1. Sr₂NiTeO₆ (space group I4/m, #87): DFT (PBE) (remark: not the ground state) average volume per atom 13.1 Å³ per atom; vs experiment: Sr2NiTeO6 (C2/m): volume = 12.33 Å³/atom (diffraction)